Cs2SnCdI6 [P4/m], ε_biax = +1.5% in the (100) plane; GGA-PBE; theoretical energy band gap: 0.80 eV
SnCdSSe, 2D sheet, biaxially strained in plane by +0.8%; GGA-PBEsol; theoretical energy band gap: 0.71 eV
CsSnCl2Br perovskite [P4/mmm], ε_biax = +2% in the (001) plane; GGA-PBEsol; theoretical energy band gap: 0.59 eV [observed: unstrained CsSnCl2Br (alloy, Pm-3m): band gap 2.42 eV (diffuse reflectance)]
RuCo2PtAl4 [Cmmm]; revPBE; theoretical energy band gap: 0.00 eV
rock-salt CdS [Fm-3m]; GW (G₀W₀@PBE); theoretical energy band gap: 0.91 eV [observed: CdS (phase not stated): band gap 2.42 eV (direct, bulk)]
Ba3Zr2S7 [I4/mmm]; HSE03; theoretical energy band gap: 1.08 eV [observed: Ba3Zr2S7 (P42/mnm): band gap 1.28 eV (single crystal, 295 K, photoluminescence peak)]
V2O5, 2D sheet, uniaxial Δa/a_0 = -1.5%, with a the shortest lattice vector; HSE; theoretical energy band gap: 3.69 eV
2H-CuGaO2; LDA; theoretical energy band gap: 0.76 eV [observed: CuGaO2 (delafossite): optical gap 3.6 eV (direct absorption edge)]
AuNiO2 [P-4m2], +2.4% [110] uniaxial strain; GGA-PBEsol; theoretical energy band gap: 0.00 eV
cubic SrTiO3 [Pm-3m], +2% biaxial strain in the (001) plane, other dimensions held; GW (G₀W₀@PBE); theoretical energy band gap: 3.02 eV [observed: unstrained SrTiO3 (Pm-3m): band gap 3.2 eV (bulk)]
YSc2N3 [P4/mmm], +0.75% biaxial strain in the (100) plane; HSE; theoretical energy band gap: 0.86 eV
tetragonal SrHfO3 [I4/mcm]; LDA; theoretical energy band gap: 3.93 eV [observed: SrHfO3 (cubic perovskite, Pm-3m): band gap 6.1 eV]